Computed values

According to r2SCAN+rVV10, tetragonal CsLiSiP2 (I-4m2, No. 119) has a V/N of 22.1 Å3/atom.
According to DFT-PBE, cubic LaIr2 (Fd-3m, No. 227) has a V/N of 19.3 Å3/atom. Experimentally, it has a volume of 18.92 Å³/atom (diffraction).
At the r2SCAN+rVV10 level, KBaSb (P63/mmc) shows a formation energy of -1.03 eV/atom.
According to DFT (r2SCAN), tetragonal Ti3NbAl2 (I4/mmm, No. 139) has a V/N of 16.5 Å3/atom.
At the r2SCAN+rVV10 level, rhombohedral KYO2 (R-3m, No. 166) shows a crystallographic density D_x of 4.20 g/cm³, a formation energy with respect to competing phases of -155 meV/atom and a cohesive energy (E_coh) of 5.80 eV/atom.
According to rev-vdW-DF2, tetragonal KAu (I4/mmm, No. 139) has a calculated E_g^dir of 1.00 eV.
At the DFT (r2SCAN) level, rhombohedral LiBiCr2O6 (R3, No. 146) shows a largest atomic magnetic moment of 1.81 Bohr magnetons, a magnetisation μ_0M of 0.45 T, a magnitude of the spin polarization at the Fermi level of 100 % and an energy of the lowest non-ferromagnetic order relative to the ferromagnetic state of 19 meV per magnetic atom.
At the DFT (r2SCAN) level, ferroelectric LiTaO3 (R3c, No. 161) shows a crystallographic density D_x of 7.45 g/cm³, a formation energy with respect to competing phases of -38 meV/atom and a cohesive energy (E_coh) of 6.53 eV/atom. When LiTaO3 (R3c) is measured, the density is 7.45 g/cm³ (3m, single crystal).
According to hybrid DFT (HSE06), Cs2RbAuGe4 (Pmn21) has a calculated E_g of 1.35 eV.
At the r2SCAN+U fit to orders level, rhombohedral LaMoO3 (R-3c, No. 167) (transition: Néel) shows a paramagnetic Curie temperature θ_p by total-energy mapping of magnetic orders of -428 K, a magnon bandwidth W from a fit to the energies of magnetic configurations of 72 meV and a magnon velocity from energy mapping of 25.6 km/s.
At the DFT-PBE level, orthorhombic La2WO6 (Ccce, No. 68) shows a crystallographic density D_x of 6.71 g/cm³, a formation energy with respect to competing phases of 14 meV/atom and a cohesive energy (E_coh) of 6.97 eV/atom.
According to DFT (r2SCAN), Sr2ScTaO6 (P21/c) has a crystallographic density D_x of 6.30 g/cm³, a formation energy with respect to competing phases of -76 meV/atom and a cohesive energy (E_coh) of 6.76 eV/atom.
At the DFT (r2SCAN) level, Li8SnSi (I41/a) shows a V/N of 16.8 Å3/atom.
According to DFT (r2SCAN), monoclinic NaInF4 (P2/c, No. 13) has a formation energy of -2.89 eV/atom.
According to r2SCAN linear response, rhombohedral AgBiCr2O6 (R3, No. 146) (transition: Curie) has a paramagnetic Curie temperature θ_p from linear-response theory of 435 K and a magnon band width W_mag (linear-response method) of 135 meV.
According to r2SCAN+U, monoclinic MnFeO2 (C2/m, No. 12) (gap: HSE06, wavelength: 589, thickness: 500) has a calculated Kane energy at the minimum direct band gap of 0.00 eV.
At the r2SCAN+U level, orthorhombic FeO (Cccm, No. 66) shows a largest atomic magnetic moment of 3.46 Bohr magnetons, a magnetisation μ_0M of 0.00 T and an energy of the lowest non-ferromagnetic order relative to the ferromagnetic state of -111 meV per magnetic atom. Experiment gives FeO (Fm-3m) an ordered moment of 4.03 μB (for Fe, for the composition Fe₀.₉₉O, at 8 K, by neutron diffraction, on a powder).
According to hybrid DFT (HSE06), orthorhombic CaBi2Te4 (Pnma, No. 62) has a calculated E_g of 1.35 eV.
At the a test of r2SCAN+U+rVV10's magnetic order (no splitting calculated) level, tetragonal Cs2MnCl4F2 (I4/mmm, No. 139) shows a mean altermagnetic spin-splitting energy calculated with the HSE06 hybrid functional of 0.000 eV.
At the DFT (r2SCAN) level, NbCrB4 (P6/mmm) shows a crystallographic density D_x of 6.04 g/cm³, a formation energy with respect to competing phases of -22 meV/atom, a cohesive energy (E_coh) of 6.36 eV/atom and a N(E_F) of 0.25 per eV per atom.
According to RPBE, tetragonal U2ONS2 (P-4m2, No. 115) (compare: mixture) has a V_0 (RPBE) of 16.34 Å3/atom, an energy of formation E_f at the RPBE level of -1.776 eV/atom and a maximum local magnetic moment (RPBE) of 1.33 Bohr magnetons.
At the DFT (r2SCAN) level, V2W (P-3m1) shows a magnetic moment per atom of 0.12 μB per atom.
According to DFT (r2SCAN), Cs2Na(BF4)F2 (Amm2) has a magnetic moment per atom of 0.00 μB per atom.
According to DFT (r2SCAN), tetragonal MnHf3N3 (P4/mmm, No. 123) has a formation energy of -1.62 eV/atom.
According to DFT (r2SCAN), Gd3In (Pm-3m) has a V/N of 29.2 Å3/atom.
At the r2SCAN+rVV10 level, monoclinic Ag2AsS2 (C2/m, No. 12) shows a V/N of 23.3 Å3/atom. When Ag2AsS2 (Pc) is measured, the volume is 21.05 Å³/atom (diffraction).
According to r2SCAN+U, monoclinic K8Ni2Mo3O16 (C2, No. 5) has a formation energy of -1.89 eV/atom.
At the r2SCAN0 level, cubic Ba2MgF6 (Fm-3m, No. 225) shows a V/N of 14.6 Å3/atom.
At the r2SCANh level, triclinic SrBe4O5 (P1, No. 1) shows a V/N of 9.5 Å3/atom.
At the DFT (r2SCAN) level, MgAl2ZrN4 (R-3m) shows a magnetic moment per atom of 0.00 μB per atom.
According to r2SCAN+rVV10, monoclinic Mg2MnAl2N5 (C2, No. 5) has a V/N of 11.2 Å3/atom.
According to r2SCAN+D4, PtC2O2Cl2 (Cmcm) has a low-frequency dielectric constant of 3.3.